Simulation summary

Calculations on defect chalcopyrite MnGa2Se4 with DFT-HSE06 yield a calculated Eg of 2.70 eV. In experiments on it, the band gap is 2.67 eV (defective chalcopyrite, single crystal, 0 K, temperature-dependent optical absorption).

Calculations on the (01-2) surface of CdSnGeAsP (P1) with DFT-r2SCAN yield a specific surface energy of 0.50 J m⁻².

Calculations on W7Cr (R-3m, no. 166) with the Boltzmann equation for a metal (on r²SCAN's electron-phonon coupling, with PBEsol's spin-orbit correction) yield an electron MFP at 300 K (r²SCAN, incl. SOC correction if any) of 15.2 nm, an intrinsic (phonon-limited) resistivity ρe-ph at T = 300 K (r²SCAN plus SOC correction, if any) of 8.47 μΩ·cm, a ρ(300 K) for 8 nm × 8 nm wire (r2SCAN, SOC-corrected where applicable) of 16.1 μΩ·cm, a Drude relaxation time at 300 K (r2SCAN, with any spin-orbit correction) of 17.0 fs, an electrical resistivity anisotropy ratio (max/min) of 1.03 and a phonon-limited electrical resistivity at 300 K in the lowest-resistivity direction of 8.40 μΩ·cm.

Calculations on La2Pt4Al3 (Cmce) with DFT-r2SCAN yield a cell volume per atom of 19.1 A^3/atom.

With DFT-r2SCAN, we obtain for Ta3Al (Pm-3n, no. 223) an rms Fermi velocity of 3.21 10⁵ m/s, a ħω_p,a of 4.60 eV, an ωp (E ∥ b) of 4.60 eV and a c-axis plasma energy ħω_p of 4.60 eV.

Calculations on delafossite CuGaO2 with r²SCAN+rVV10 yield a calculated Eg of 1.32 eV. As measured, it has a band gap of 2.55 eV (powder, optical absorption).

Calculations on Ho6NpO12 (R-3, no. 148) with DFT-HSE06 (remark: 4f levels left out) yield a calculated Eg^dir of 3.84 eV and a calculated SOC-corrected band gap of 3.48 eV.

With DFT-r2SCAN, we obtain for Cu3SeBr2 (Imm2, no. 44) a rigidity modulus of 15 GPa and a Young's modulus of 40 GPa.

Calculations on tetragonal Cu2S (temperature: 150) with DFT-r2SCAN yield a r2SCAN BTE lattice thermal conductivity along c at 150 K of 1.68 W/(m K).

With DFT-HSE06, we obtain for Sr5V3O13 (P6_3/m, no. 176) a calculated Eg^dir of 3.49 eV.

With r²SCAN+rVV10, we obtain for Al2(CN2)3 (R-3c) a density ρ of 2.51 g/cm³, an energy relative to competing phases of 58 meV/atom and a cohesive energy Ec of 5.97 eV per atom.

Calculations on the (331) face of C1b MnPtSb with DFT-r2SCAN yield a specific surface energy of 1.13 J m⁻².

Calculations on Cd3Se2S (Cc, no. 9) with DFT-HSE06 yield a magnetic moment per atom of 0.00 μB per atom.

Calculations on Ba3Ir2O9 (R-3c, no. 167) with DFT-HSE06 yield a calculated Eg^dir of 2.35 eV.

Calculations on magnesioferrite (MgFe2O4) with r²SCAN+U yield a phonon mean free path at 50% cumulative lattice thermal conductivity at 300 K (BTE, r2SCAN+U) of 146.4 nm, a Γ_4ph/Γ_total of heat-carrying phonons at 300 K (r2SCAN+U, BTE) of 4.9 % and a Δκ_lat/κ_lat on full isotopic enrichment of every element (r2SCAN+U, 300 K) of 0.58 %.

With DFT-r2SCAN, we obtain for ScMnGe (P-62m, no. 189) a maximum magnetic moment on an individual atom of 3.56 Bohr magnetons, a Js of 0.00 T, a magnitude of the spin polarization at the Fermi level of 0.00 % and an energy of the lowest non-ferromagnetic order relative to the ferromagnetic state of -52 meV per magnetic atom.

Calculations on the (110) face of Li3Au13 (Im-3m, no. 229) with DFT-r2SCAN yield a specific surface energy of 0.97 J m⁻².

With r²SCAN+rVV10, we obtain for MgAs2 (I4_122, no. 98) an E_f of -0.41 eV per atom.

Calculations on CaNi3Al2 (P6/mmm, no. 191) with DFT-r2SCAN yield a cell volume per atom of 14.9 A^3/atom.

Calculations on Ba2SrTeO6 (R-3, no. 148) with r²SCANh yield a calculated Eg of 5.28 eV.

Calculations on the (0001) face of NdHBr2 (P6_3/mmc, no. 194) with r²SCAN+rVV10 (remark: 4f levels left out) yield an IP of 7.18 eV.

With AMSET (on r²SCAN's bands), we obtain for CaAl2O4 (Fd-3m, no. 227) a μe in the photodiode of 217.4 cm²/(V s) and a photodiode hole mobility μh of 7.0 cm²/(V s).

Calculations on In2Ga4O9 (C2/m, no. 12) with r²SCAN+rVV10 yield a dn_avg/dP of -2.19 10⁻³ per GPa, a stress-optical constant C_max of 5.19 per TPa, a maximum acousto-optic figure of merit M2 for longitudinal waves of 1.57 10⁻¹⁵ s³/kg and a highest value of the Brillouin figure n⁷p²/(ρv) of 32.5 10⁻⁹ m² s/kg.

With DFT-r2SCAN, we obtain for the (111) surface of Ca2ZrO4 (Pbam) a specific surface energy of 1.17 J m⁻².

With DFT-r2SCAN, we obtain for RaMg2Sb2O8 (R-3) a cell volume per atom of 14.9 A^3/atom.

Calculations on ternary skutterudite Ge3Ir2S3 (R-3, no. 148) with Boltzmann equation in r²SCAN yield a Wigner coherence term as a fraction of the total lattice thermal conductivity at 300 K (r2SCAN, Boltzmann transport) of 1.00 %, an anisotropy factor κ_lat(max)/κ_lat(min) at T = 300 K from the BTE with the r2SCAN meta-GGA of 1.05, a smallest principal value of the lattice thermal conductivity tensor at 300 K from the Boltzmann transport equation with r²SCAN of 13.94 W/(m K), a r2SCAN BTE mode-averaged phonon linewidth normalized by frequency at 300 K of 0.60 % and an isotropic average of the lattice thermal conductivity tensor at 300 K (Boltzmann transport, r2SCAN meta-GGA) of 14.17 W/(m K).

With OFR2, we obtain for CoAl6Ge2 (P-62m) a magnetic moment per atom of 0.00 μB per atom.

With r²SCAN+rVV10, we obtain for Ag2BeSnSe4 (I-42m) an aa component of the lattice thermal conductivity tensor at 300 K (BTE with r2SCAN force constants) of 1.07 W/(m K), a b-axis lattice thermal conductivity at 300 K from the Boltzmann transport equation with r2SCAN of 1.07 W/(m K), a r2SCAN BTE lattice thermal conductivity along c at 300 K of 0.66 W/(m K), a MFP below which phonons contribute 50% of κ_lat at 300 K (r²SCAN, BTE) of 6.6 nm, a direction-averaged phonon thermal conductivity of the isotopically pure crystal at 300 K from the Boltzmann transport equation with r2SCAN of 0.94 W/(m K) and a four-phonon contribution to the total scattering rate of heat-carrying phonons at 300 K (BTE, r2SCAN) of 29.0 %.

Calculations on the (110) face of Mn8Co (I4/mmm, no. 139) with DFT-r2SCAN yield a specific surface energy of 1.77 J m⁻².

Calculations on ZrNbBe2 (Amm2, no. 38) with DFT-r2SCAN yield a rigidity modulus of 57 GPa and a Young's modulus of 148 GPa.

With r²SCAN's bands fitted to HSE06's (with spin-orbit coupling), we obtain for Al2CS (I-42d, no. 122) an input bandgap (HSE06+SOC) of 2.51 eV.

With r²SCAN+rVV10, we obtain for 1T-PtSe2 a MFP below which phonons contribute 50% of κ_lat at 300 K (r²SCAN, BTE) of 86.9 nm and a four-phonon contribution to the total scattering rate of heat-carrying phonons at 300 K (BTE, r2SCAN) of 4.2 %.